| formula | space group | system | functional | remark | result | experiment |
|---|---|---|---|---|---|---|
| bare Cu(111) | - | reaction [C2F3O2]* + HfCl4 → Cl* + [C2F3O2]HfCl3* at a full inhibitor layer of CF3COOH (bound by CF3COOH → C2O2F3* + ½ H2; 6.1 per nm²), less one molecule per cell,, 1.48 nm² cell | r²SCAN+rVV10 | not checked against measurements; the top may be a constrained point on the way into the layer | apparent barrier (transition state vs. separated reactants) -0.32 eV | - |
| dried non-crystalline SiO2 with strained, surface-exposed Si and free OH at an areal density of 1.4 nm⁻² | - | Si atom (in SiH3; bonded to 3 H, and to O of the surface) of reacted SiH4 (split into SiH3 (on O) and H (on Si)), at a coverage of 0.69/nm² | r²SCAN+rVV10 | one small patch, and a learned potential made the glass; the surface is metastable, as it has a lower form; other products may be lower | shortest Si-H bond distance 1.48 Å; longest Si–H bond length 1.49 Å; silicon–oxygen bond distance to the surface 1.64 Å; perpendicular height above the outermost heavy atom of the adsorbate-free substrate 0.8 Å | - |
| AlB2-type MgB2 | P6/mmm | - | r²SCAN | - | cell length a 3.068 Å; unit-cell parameter c 3.511 Å | a = 3.085, c = 3.522 Å (hexagonal AlB2-type, 300 K, single-crystal x-ray diffraction) |
| amorphous HfO2 with 6.7 OH per nm² | - | reaction [C6H5S]* + Hf(NMe2)4 → NMe2* + [C6H5S]Hf(NMe2)3 (Hf(NMe2)4 = tetrakis(dimethylamido)hafnium) at a full inhibitor layer of benzenethiol (bound by PhSH + OH* → C6H5S* + H2O; 4.2 per nm²), 1.19 nm² cell | HSE06-D3(BJ)//r²SCAN+rVV10 | not checked against measurements; from a constrained structure, not a true saddle; one patch of a glass that a learned potential made | apparent barrier (transition state vs. separated reactants) 1.59 eV; activation barrier relative to the adsorbed state 2.41 eV | - |